Simulation summary

With PBEsol, we obtain for TiRh2Cu (P4/mmm) a volume per atom of 13.2 A^3/atom.

With PET-OMat-S (machine-learned potential), we obtain for K3NbSe4 (I-43m) a volume per atom of 33.8 A^3/atom.

With PET-OMAD-S+D3(BJ) (machine-learned potential), we obtain for beta-As2Te3 (R-3m) (+1.6% isotropic strain within the (0001) plane) a volume per atom of 25.7 A^3/atom. Experimentally, unstrained As2Te3 (C2/m) has a volume of 28.45 Å³/atom (diffraction).

Calculations on Rb2PBr5 (I4mm) with BLYP+D3(BJ) yield a volume per atom of 34.4 A^3/atom.